{"formula": "YAlB₂O₆", "sg": "No. 72", "xc": "hybrid DFT (HSE06)", "calculated band gap [eV]": 6.34}
{"formula": "apatite-type V₃Ba₅O₁₂F", "xc": "hybrid DFT (HSE06)", "calculated band gap [eV]": 5.68}
{"formula": "zinc blende Ge₀.₅Si₀.₅", "sg": "No. 216", "xc": "hybrid DFT (HSE06)", "calculated band gap [eV]": 1.10, "observed": "Ge0.5Si0.5 (alloy, amorphous): optical gap 1.45 eV (film, hydrogenated a-Si,Ge:H, about 50 at.% Ge, glow discharge, Tauc plot)"}
{"formula": "stannite CdAg₂GeSe₄", "xc": "hybrid DFT (HSE06)", "calculated band gap [eV]": 0.88}
{"formula": "HfRb₂GeO₅", "sg": "No. 63", "xc": "DD-RSH-CAM with spin-orbit coupling", "calculated band gap [eV]": 7.33}
{"formula": "Ni6Ru7Al12Te", "sg": "P-4m2", "xc": "DFT (r2SCAN)", "calculated band gap [eV]": 0.00}
{"formula": "OsSbS", "sg": "P21/c", "xc": "hybrid DFT (HSE06)", "calculated band gap [eV]": 1.93, "observed": "band gap 1.2 eV (thermal gap, from data above 700 K, resistivity vs temperature)"}
{"formula": "SnSr₂O₄", "sg": "No. 55", "xc": "DFT (r2SCAN)", "calculated band gap [eV]": 3.10, "observed": "SnSr2O4 (Cmce): optical gap 4.6 eV (roughly, at an unstated temperature, by optical absorption)"}
{"formula": "Ti₂TaPoP₆O₂₄", "sg": "No. 146", "xc": "r2SCANh", "calculated band gap [eV]": 1.01}
{"formula": "SnGe₂", "sg": "No. 63", "xc": "DFT (r2SCAN)", "calculated band gap [eV]": 0.00}
{"formula": "Nb₂O₅", "sg": "No. 84", "xc": "BEEF-vdW", "calculated band gap [eV]": 2.10, "observed": "Nb2O5 (amorphous): band gap 3.4 eV"}
{"formula": "WMo3Te8", "sg": "P63/mmc", "xc": "r2SCAN+rVV10", "calculated band gap [eV]": 0.90}
{"formula": "NiCdF₆", "sg": "No. 148", "xc": "hybrid DFT (HSE06)", "calculated band gap [eV]": 3.97}
{"formula": "SnKOF₃", "sg": "No. 62", "xc": "hybrid DFT (HSE06)", "calculated band gap [eV]": 4.76}
{"formula": "Sn₅Be₈Se₁₀Cl₁₆", "sg": "No. 2", "xc": "DFT (r2SCAN)", "calculated band gap [eV]": 1.00}
{"formula": "K₇Cs₂Sb₃", "sg": "No. 164", "xc": "hybrid DFT (HSE06)", "calculated band gap [eV]": 1.65}